| Crystal | Space group | Case | Method | Remark | Result | experiment |
|---|---|---|---|---|---|---|
| chalcopyrite copper aluminium ditelluride | - | - | mBJ | - | theoretical largest Eg near the Fermi energy 1.877 eV; theoretical E_gap (HOMO-LUMO) 1.877 eV | band gap 2.18 eV (single crystal, 80 K, absorption edge from transmission and reflection) |
| Pb5S2SeTe2(010) slab | Imm2, no. 44 | slab thickness = 9.3 Å | mTASK | - | ionization energy 4.32 eV | - |
| Ba3SrNb2O9 | P-3m1, no. 164 | As atom occupying an O lattice site (AsO) (6-fold site), on 1 of 18 sublattice sites | HSE12s | - | theoretical E_gap (HOMO-LUMO) 0.000 eV | - |
| CuSbTe | Pnma | Zn substituting for Cu, 1 in 8 | BEEF-vdW | - | energy of substitution -0.04 eV | - |
| Yb5Si3(10-11) slab | P6_3/mcm, no. 193 | slab thickness = 11.9 Å | MS-PBEl | doubtful: it includes the strain energy of another functional's geometry | surface energy per unit area 0.58 J/m^2 | - |
| Y2RuNiGa4 | Amm2, no. 38 | - | BEEF-vdW | - | D(E) averaged from about 0.4 eV below to about 0.4 eV above EF 0.615 states/eV per atom | - |
| K5Li3O4 | P-43m, no. 215 | - | DFT-HSE06 | doubtful: the cell and its end members may not have kept one structure | ΔH_mix relative to Li2O (Fm-3m) and K2O (Fm-3m) 345.6 meV atom⁻¹ | - |
| Sc8P3S4 | C2/m, no. 12 | neutral S vacancy defect (VS) (site 2 of 3), vs. pure elements, 30 atoms/cell | DFT-HSE06 | doubtful: it includes the strain energy of another functional's geometry | E_f 5.08 eV | - |
| VGaO3(110) slab | Cmcm, no. 63 | slab thickness = 9.0 Å | DFT-r2SCAN | not the ground state; doubtful: the cell's symmetry or starting geometry may have kept it from a lower structure | ionization energy 5.40 eV | - |
| Hf2Pd2Au | Cmcm | (001) surface, 9.7 Å film | optB88-vdW | - | D(E) averaged from about 0.2 eV below to about 0.2 eV above EF 0.706 states/eV per atom | - |
| stannite Cu2ZnSiTe4 | I-42m, no. 121 | Hg atom occupying a Zn lattice site (HgZn), on 1 of 4 sublattice sites | DFT-HSE06 | doubtful: it includes the strain energy of another functional's geometry | energy of substitution 0.65 eV | - |
| Rb5AgO2Te | P4/mmm, no. 123 | neutral Ag vacancy defect (VAg), cell size N_atoms = 36 | DFT-r2SCAN | - | M_tot per cell 1 μ_B; maximum atom-resolved spin moment 0.536 μ_B | - |
| MgTi5N6 | C2/m | (010) surface, 13.4 Å film | DFT-HSE06 | doubtful: it includes the strain energy of another functional's geometry | surface energy per unit area 3.31 J/m^2 | - |
| Fe3Pt4Ni2(100) slab | C2/m, no. 12 | slab thickness = 7.8 Å | DFT-r2SCAN | - | workfunction 4.36 eV | - |
| Mn5Si3-type pentatitanium trisilicide | - | In atom occupying a Si lattice site (InSi), on 1 of 12 sublattice sites | DFT-r2SCAN | - | D(E) averaged from about 0.4 eV below to about 0.4 eV above EF 0.652 states/eV per atom | - |
| Hf3Te2 | I4/mmm, no. 139 | Sn atom occupying a Hf lattice site (SnHf) (10-fold site), on 1 of 15 sublattice sites | HSE06+D3(BJ) | - | energy of substitution 0.64 eV | - |
| Pt2AuCu9 | P4/mmm | neutral Cu-on-Au antisite, 48-atom cell, from the pure elements | DFT-PBEsol | - | E_f 0.35 eV | - |
| Sc5Ru4Au(101) slab | P4/mmm, no. 123 | slab thickness = 9.4 Å | HSE12 | - | D(E) averaged from about 0.2 eV below to about 0.2 eV above EF 0.401 states/eV per atom | - |
| ScZnRhO4 | Imma, no. 74 | Pb atom occupying a Rh lattice site (PbRh), on 1 of 4 sublattice sites | DFT-PBEsol | - | energy of substitution 0.71 eV | - |
| Ca2Pd2Cu | Immm, no. 71 | - | DFT-PBEsol | - | D(E) averaged from about 0.2 eV below to about 0.2 eV above EF 0.340 states/eV per atom; Voigt–Reuss–Hill shear modulus 30.53 GPa; Young's modulus (Voigt–Reuss–Hill average) 80.69 GPa; VRH Poisson's ratio 0.322; longitudinal wave velocity of the polycrystalline aggregate 4.432 km s⁻¹; polycrystalline transverse sound velocity 2.273 km s⁻¹ | - |
| Cd6SSe2Te3 | C222, no. 21 | neutral Cd vacancy defect (VCd) (next to 2 Se and 2 Te), cell size N_atoms = 24 | PBE0-1/3 | - | theoretical largest Eg near the Fermi energy 2.597 eV; theoretical E_gap (HOMO-LUMO) 2.597 eV | - |
| Pd2CuSn | P4/mmm, no. 123 | neutral Pd on the Sn site (PdSn), vs. pure elements, 32 atoms/cell | vdW-DF-cx | doubtful: it includes the strain energy of another functional's geometry | E_f 0.61 eV | - |
| Zr3MoVRuSi3 | Pm, no. 6 | - | PET-OMat-S (machine-learned potential) | - | formation energy -0.75 eV/atom | - |
| CaAl2O4 | P21/m | - | DFT-PBEsol | doubtful | CBM effective mass 0.44 m_0 | - |
| MgSn5(10-10) slab | P-62m, no. 189 | slab thickness = 4.9 Å | DFT-PBEsol | doubtful | D(E) averaged from about 0.2 eV below to about 0.2 eV above EF 0.760 states/eV per atom | - |
| TlHF2 | I4/mcm, no. 140 | - | DFT-HSE06 | - | lattice parameter a 5.962 Å; lattice parameter c 7.308 Å; density 6.224 g/cc; nearest-neighbor distance averaged over all atoms 1.589 Å; separation of the closest pair of atoms 1.134 Å | - |
| Ta2AuAl(110) slab | P4mm, no. 99 | slab thickness = 8.0 Å | DFT-HSE06 | doubtful: it includes the strain energy of another functional's geometry | surface energy per unit area 2.09 J/m^2 | - |
| Ta3Mn | P4/mmm, no. 123 | Zr atom occupying a Ta lattice site (ZrTa) (13-fold site), on 1 of 24 sublattice sites | r²SCAN+SOC | doubtful: it includes the strain energy of another functional's geometry | energy of substitution 0.55 eV | - |
| TaVRuAl | F-43m | (110) surface, 8.7 Å film | PET-OMat-S (machine-learned potential) | - | surface energy per unit area 2.17 J/m^2 | - |
| K2Rb3AuO2Te | Pmm2 | - | DFT-r2SCAN | doubtful | CBM effective mass 0.96 m_0 | - |
| Ti2NbZn | I4/mmm | - | DFT-PBEsol | - | theoretical band-gap energy 0.00 eV | - |
| Co3RuNi2Ga6 | I4mm, no. 107 | - | DFT-PBEsol | - | density 9.418 g/cc; nearest-neighbor distance averaged over all atoms 2.483 Å; lattice parameter a 4.115 Å; lattice parameter c 16.94 Å; mean Co–neighbor distance (8 nearest neighbors) 2.491 Å; mean Ru–neighbor distance (8 nearest neighbors) 2.523 Å | - |